Calculated properties

K2CdP2O7 [C2/c] was studied in DFT (r2SCAN), where its cell volume per atom equals 13.9 Å³ per atom. When K2CdP2O7 (C2/c) is measured, the volume is 13.78 Å³/atom (diffraction).

Within DFT (r2SCAN), Sc3IrO [R-3c] is found to have a cell volume per atom of 16.1 Å³ per atom.

Within r2SCAN+rVV10, La2ZnBi4 [P-4m2] is found to have a cell volume per atom of 30.4 Å³ per atom.

DyPoBr [Pmmn] was studied in r2SCAN+rVV10, where its cell volume per atom equals 35.8 Å³ per atom.